First-principles data

Within MACE-MPA-0 (machine-learned potential), In3AgN2Se2 in P-4m2, tetragonal is found to have a bulk elastic modulus of 72 GPa.

Nb2CoMo6 in C2/m was studied in SevenNet-l3i5 (machine-learned potential), where its E_f equals 0.0 eV atom⁻¹.

Within DFT (LDA), CoNiPd2 in P-6m2 is found to have a magnetic moment of 0.8 μB/atom.

SnCdPb2Te4 in P4mm, tetragonal (ordering with P4mm symmetry, 29% of pairs unlike) was studied in DFT-PBEsol (remark: doubtful), where its mean density of states in a window of roughly ±0.4 eV centred on EF equals 0.209 states/eV per atom.

NiAgCo4 in P-6m2, hexagonal was studied in MS-B86bl, where its mean density of states in a window of roughly ±0.2 eV centred on EF equals 0.602 states/eV per atom, its spin polarisation near the Fermi level equals -51.24 % and its largest atomic spin magnetic moment equals 1.822 μB.

Within PBEsol+D3+SOC, ZnBaSi in P63/mmc, hexagonal is found to have a mean density of states in a window of roughly ±0.2 eV centred on EF of 0.345 states/eV per atom.

Within DFT-PBEsol, CuMnLi14O9 in P3, trigonal is found to have a magnetic moment of 0.2 μB/atom.

Within DFT-r2SCAN, Sn4Mn4YGd2 in Immm, orthorhombic (remark: not the ground state) is found to have a magnetic moment of 2.7 μB/atom.

Within DFT-HSE06, FeBi2O6 in Pnnm (at 20 GPa) is found to have a magnetic moment of 0.1 μB/atom.

Within SCAN+rVV10, NiO2F in C2221, orthorhombic is found to have a mean density of states in a window of roughly ±0.2 eV centred on EF of 0.523 states/eV per atom.

Ga3Zn in P4/mmm, tetragonal (+1.5% uniaxial deformation along [110]) was studied in DFT-PBEsol (remark: doubtful), where its energy difference ΔE with respect to the unstrained lattice equals 1.030 meV/atom.

AgPdY2 in Fm-3m, cubic was studied in HSEsol, where its mean density of states in a window of roughly ±0.2 eV centred on EF equals 0.536 states/eV per atom and its mean Fermi speed equals 7.309 10⁵ m/s.

Mn6BSi2 in P-62m, hexagonal (moments aligned ferromagnetically) was studied in DFT-r2SCAN, where its E_f equals -0.3 eV atom⁻¹.

Within revM11, SnTeS4 in P-1, triclinic (+1% biaxial (100) strain at constant perpendicular cell length) is found to have a calculated direct gap Eg,dir of 6.168 eV.

In the lab, VSi2 (P6422) shows a volume of 12.82 Å³/atom (diffraction). VSi2 in Pnma was studied in DFT (LDA), where its volume equals 13 Å³/atom.

Within mBJ, Sn3HfO8 in P2, monoclinic (pressurized to 3 GPa) is found to have a me* of 0.38 m₀.